DFT results

1. MgLaAuP₂ (space group P3m1): GGA-PBEsol hole mass (harmonic mean over directions) 0.288 m_e, shear modulus (Hill average) 42.79 GPa, Young's modulus (Hill average) 109.9 GPa, elastic constant C11 161.5 GPa, elastic constant C12 51.84 GPa
2. In₃AlP₂As₂ (space group R3m): GGA-PBEsol lowest optical phonon at the zone centre (negative if imaginary) 37.90 cm⁻¹, mean lattice thermal conductivity at 300 K 18.14 W/(m K), lattice thermal conductivity across the c axis at 300 K 20.92 W/(m K), mean lattice thermal conductivity at 300 K with a single isotope of each element 18.17 W/(m K)
3. MgCdHgTe3 (space group Cm): GGA-PBEsol electron effective mass 0.07 m_e
4. Ag₅InF₈ (space group C2/m): GGA-PBEsol calculated smallest direct gap 0.273 eV
5. Nb2Pt (space group P4/nmm): mBEEF volume 16.7 Å³/atom
6. HfNb2AlC4 (space group Pmmm): HSE (remark: doubtful: it includes the strain energy of another functional's geometry) formation energy -0.50 eV/atom
7. Ti4PtAg (space group Cmmm): SevenNet-0 (machine-learned potential) formation energy -0.40 eV/atom
8. ferroelectric LiTaO3 (space group R3c), -0.8% biaxial strain in the (10-10) plane: HSE calculated band gap 5.44 eV [lab value: unstrained LiTaO3 (R3c): band gap 4.71 eV (UV absorption edge)]
9. ordered InP₀.₇₅Sb₀.₂₅ (space group R3m): r²SCAN50 calculated smallest direct gap 2.025 eV
10. CaLaZnTaO₆ (space group Cm): GGA-PBEsol calculated band gap 3.70 eV
11. MgHfCoGa (space group F4̄3m): GGA-PBEsol lowest optical phonon at the zone centre (negative if imaginary) 112.5 cm⁻¹
12. Mg₂CdZnSe₄ (space group P4̄m2), -2% (110) biaxial strain: r²SCAN lowest optical phonon at the zone centre (negative if imaginary) 42.43 cm⁻¹, mean electronic relative permittivity 5.221, long-wavelength refractive index (mean over directions) 2.285